Simulation summary

1. cubic perovskite CdTiO3 (space group Pm-3m): r2SCAN energy relative to the Pna21 structure 168.5 meV/atom
2. Ga2Al4AsBi5 (space group P3m1, trigonal), -1% biaxial strain parallel to (11-20): r2SCAN volume 30.1 Å³ per atom
3. Ga6Al2Se5S3 (space group P3m1, trigonal), +3% equibiaxial strain in (0001), other strain components zero: HSE06+D3 calculated band gap 1.78 eV
4. CsHg4Bi3 (space group P4/mmm, tetragonal): PET-OMat-S (machine-learned potential) formation energy -0.08 eV per atom
5. Mn2NiIn3 (space group P4/mmm, tetragonal): BLYP density of states within about 0.2 eV of the Fermi level 0.632 states/eV per atom, spin polarisation near the Fermi level -16.19 %, largest spin moment on one atom 3.070 μB
6. TiNiCo2 (space group P4/mmm, tetragonal), under 7.5 GPa: WC density of states within about 0.2 eV of the Fermi level 1.076 states/eV per atom, mean Fermi velocity 2.306 10⁵ m/s, spin polarisation near the Fermi level -19.67 %, largest spin moment on one atom 0.688 μB
7. YCu2BiO2Se2 (space group Cmm2, orthorhombic), Cmm2 ordering: PBEsol volume 16.3 Å³ per atom
8. HfPtS4 (space group P-3m1): r2SCAN+rVV10 density 6.742 g/cm³, mean distance to the nearest neighbour 2.462 Å, lattice constant a 3.579 Å, lattice constant c 11.14 Å, mean distance from the Hf site to its 6 nearest neighbours 2.528 Å
9. Ti2AlC MAX phase (space group P63/mmc, hexagonal): PBEsol elastic constant C33 285.0 GPa, elastic constant C44 116.9 GPa, Poisson's ratio (Hill average) 0.175, longitudinal speed of sound in a polycrystal 8.648 km/s, transverse speed of sound in a polycrystal 5.425 km/s, elastic Debye temperature 744.8 K [expt.: Poisson's ratio 0.19 (polycrystal, ultrasonic speeds of sound), longitudinal speed of sound 8.525 km/s (polycrystal, ultrasonic speeds of sound), transverse speed of sound 5400 m/s (211 MAX phase), Debye temperature 746 K (211 MAX phase, calorimetric)]
10. SnZn3Se3Te (space group R3m, rhombohedral): SOGGA (remark: doubtful: it includes the strain energy of another functional's geometry) formation energy -0.38 eV per atom
11. Zn3Ga2Se6 (space group R3, rhombohedral): PBEsol calculated band gap 1.17 eV
12. Y7Ni2TeSe (space group Imm2, orthorhombic), uniaxially strained by +1% along [001], zero transverse strain: MACE-MPA-0 (machine-learned potential) energy relative to the unstrained cell 0.661 meV/atom, uniaxial stress, positive in tension 0.820 GPa
13. Pb2MnO3 (space group P-3m1, trigonal), cell parameters taken from Ba2MnO3: r2SCAN net magnetic moment 0.83 μB per atom
14. CHN5Te3 (space group Cc, monoclinic): r2SCAN+D3(BJ) (remark: without LO-TO splitting) highest zone-center phonon frequency 1986 cm⁻¹
15. BeLi2SiTe4 (space group I-42m, tetragonal): r2SCAN mean electron effective mass 0.29 electron masses
16. MgSnO3 (magnesium metastannate) (space group Cmcm, orthorhombic): EV93 (remark: doubtful) hole mass (harmonic mean over directions) 2.240 m_e
17. Co2CuIn4 (space group C2/m, monoclinic), cell parameters taken from Co2CuAl4: HSE06 calculated band gap 0.00 eV
18. C6H9FO4 (space group P212121), at 6 GPa: AK13 calculated smallest direct gap 4.743 eV
19. V2Sn3S6Se4 (space group P3m1, trigonal), uniaxial strain ε = +3% along [11-20]: PBEsol+DMFT largest lasting moment of a d shell in the paramagnet 1.095 μB, largest instantaneous moment of a d shell 1.985 μB, mass enhancement of the quasiparticles 2.182
20. In3TiSn2O6 (space group C2/m, monoclinic), 56% unlike-species pairs, C2/m ordering: vdW-DF2 (remark: doubtful: it includes the strain energy of another functional's geometry) formation energy -1.38 eV per atom
21. U2Mn (space group P6/mmm, hexagonal): PBEsol+SOC density of states within about 0.2 eV of the Fermi level 1.673 states/eV per atom, largest spin moment on one atom 1.491 μB, largest orbital moment on one atom, in size 0.017 μB
22. magnetite (iron(II,III) oxide), uniaxial strain ε = +2% along [110]: MS-PBEl net magnetic moment 0.57 μB per atom [expt.: unstrained Fe3O4 (cubic, Fd-3m): saturation moment per atom 0.571 μB (low temperature)]
23. SrTa7O9 (space group P4/mmm): HSE06 bulk modulus 240 GPa
24. Sc6CrIr5 (space group Immm, orthorhombic), under 6 GPa: LDA density of states within about 0.4 eV of the Fermi level 0.545 states/eV per atom, spin polarisation near the Fermi level -43.86 %, largest spin moment on one atom 2.618 μB